Computed values

double perovskite WCa3O6, compare: structure | PBEsol against the same structure | E − E_ref (PBEsol, ref: lower-energy structure in the trial report) 14 meV atom⁻¹
CoHgCs2Cl6 (space group Fm-3m) | r²SCAN+rVV10 | E_f -1.55 eV atom⁻¹
Fe3VO6 (space group Pna21) | r²SCAN+U | energy relative to competing phases 30 meV atom⁻¹
In2Cr6Se5S7 (space group Imm2) | DFT (r2SCAN) | density 4.46 g/cm³ | energy relative to competing phases 23 meV atom⁻¹
B20 CoSi, spin-restricted | DFT (r2SCAN) | E_f -0.48 eV atom⁻¹; vs observed: CoSi (FeSi type, P213): formation enthalpy -24 kcal/mol, or -0.52 eV/atom
Mn2Cr4Te7Se (space group R3m) | DFT (r2SCAN) | largest local moment 4.26 μB | magnetization 0.69 T | magnitude of the spin polarisation of the Fermi-level density of states 100 % | min(E_non-FM) − EFM 18 meV per magnetic atom
AlTcZr (space group Cmcm) | DFT (r2SCAN) | density 7.04 g/cm³ | energy relative to competing phases -12 meV atom⁻¹ | cohesive energy (E_coh) 5.74 eV atom⁻¹ | Fermi-level density of states 0.72 per eV per atom
NiLaGeH (space group Cc), element: H | DFT (PBE) | mean binding energy of hydrogen in the compound 0.37 eV atom⁻¹ | volume expansion on H insertion, relative to the empty host 2.8 % | energy of the fully H-extracted structure relative to competing phases -40 meV atom⁻¹ | abs(ΔV/V_empty) on insertion of its H 2.8 % | mean hydrogen binding energy 0.37 eV
Ni2K5O6 (space group C2/m) | DFT (r2SCAN) | atomic volume 18.5 Å³/atom
NiCo3Mn2Ge2 (space group I-42d) | DFT (r2SCAN) | largest local moment 3.39 μB | magnetization 1.36 T | magnitude of the spin polarisation of the Fermi-level density of states 100 % | min(E_non-FM) − EFM 186.9 meV per magnetic atom
UMnO4 (space group Imma) | PET-OMat, harmonic (on a structure that the potential relaxed and DFT didn't) | MLIP-predicted lowest ω_opt(Γ) (< 0 if imaginary) 16 cm^-1 | maximum phonon frequency at Γ from a machine-learned interatomic potential (no NAC) 695 cm^-1 | lowest cell-doubling zone-boundary phonon frequency (MLIP, imaginary modes shown as negative) 53 cm^-1 | imaginary soft-mode frequency from an ML potential (most negative value, 0 if none) 0 cm^-1 | maximum phonon frequency (machine-learning potential) 720 cm^-1 | average phonon frequency from a machine-learning interatomic potential 299 cm^-1
FeRuO3F2 (space group Amm2) | DFT (r2SCAN) | largest local moment 3.78 μB | magnetization 0.00 T | magnitude of the spin polarisation of the Fermi-level density of states 0.0 % | min(E_non-FM) − EFM -125 meV per magnetic atom
RuPuSr2O6 (space group I4/m) | DFT (r2SCAN) | largest local moment 3.41 μB | magnetization 0.00 T
Zn5Cu6Ir6Gd2 (space group R-3m) | DFT (r2SCAN) | largest local moment 7.06 μB | magnetization 0.58 T | magnitude of the spin polarisation of the Fermi-level density of states 5 % | min(E_non-FM) − EFM -1 meV per magnetic atom
TiCl2F (space group I41md) | r²SCAN+U+rVV10 | atomic volume 22.8 Å³/atom
AuTlTe3 (space group C2/c) | r²SCAN+rVV10 | density 8.12 g/cm³ | energy relative to competing phases 31 meV atom⁻¹ | cohesive energy (E_coh) 2.86 eV atom⁻¹
B2 PtSc | DFT (PBE) | E_f -1.22 eV atom⁻¹; vs observed: formation enthalpy -1.086 eV/atom
ThNiIn (space group P-62m) | DFT (r2SCAN) | bulk modulus 103 GPa
Tl4V2O7 (space group P-3m1) | PBEsol, harmonic | PBEsol frequency of the lowest zone-center optical mode (imaginary given as negative) 27 cm^-1 | PBEsol maximum zone-center phonon frequency without the nonanalytic term 883 cm^-1 | lowest cell-doubling zone-boundary phonon frequency from PBEsol (imaginary frequencies given as negative) 13 cm^-1 | largest imaginary phonon frequency from PBEsol (shown as negative, 0 if none) 0 cm^-1 | maximum phonon frequency (PBEsol) 893 cm^-1 | mean vibrational frequency calculated with the PBEsol functional 276 cm^-1
NaMnO4 (space group C2/m) | DFT (PBE) | density 1.70 g/cm³ | energy relative to competing phases 11 meV atom⁻¹ | cohesive energy (E_coh) 4.39 eV atom⁻¹
CsHgSb (space group P-6m2) | r²SCAN+rVV10 | E_f -0.48 eV atom⁻¹
BaMgF4 (space group I41/a) | r²SCAN0 | atomic volume 16.2 Å³/atom; vs observed: BaMgF4 (Cmc21): volume 14.43 Å³/atom (10 K, diffraction)
NaAu(CO3)2 (space group Cmme) | DFT (r2SCAN) | r2SCAN high-frequency relative permittivity 2.55
Ga2O3 (space group Pnma) | r²SCAN+U | net magnetization 0.00 Bohr magnetons per atom
IrTe6Cl3 (space group R-3c) | hybrid DFT (HSE06) | calculated direct band gap 0.83 eV
Co4LuLi (space group F-43m) | the learned potential PET-OMATPES, at its own relaxed structure and not DFT's | volume after relaxation with a machine learning potential 13.59 Å³/atom | MLIP formation energy (MLIP-relaxed structures) -0.098 eV atom⁻¹ | MLIP energy above competing phases (MLIP-relaxed structures) 45 meV atom⁻¹
BeScSi (space group P-6m2) | derived from the RPA on formation and cohesion (on PBEsol's orbitals) | mass-specific heat of formation −ΔHf/m from the RPA 2.122 kJ/g
CrLi3F6 (space group P-4n2) | r²SCAN+U | density 3.16 g/cm³
Ti4UC2N3 (space group R-3m) | DFT (r2SCAN) (remark: the magnetic order is undecided) | largest local moment 1.18 μB | magnetization 0.00 T | magnitude of the spin polarisation of the Fermi-level density of states 0.0 % | min(E_non-FM) − EFM -1 meV per magnetic atom
VO(OH) (space group Pna21) | r²SCAN+rVV10 | G-modulus 100 GPa | Young's modulus 249 GPa
CoBaN (space group P63/mmc), double counting: following, kelvin: 600 | PBEsol+DMFT at 600 K | share of the density of states projected onto magnetic ions at the poorer gap edge in dynamical mean-field theory (0 if there is no gap or a wide band sets it) 0.0 %
Nb2MnLiO6 (space group R3) | DFT (r2SCAN) | atomic volume 11.1 Å³/atom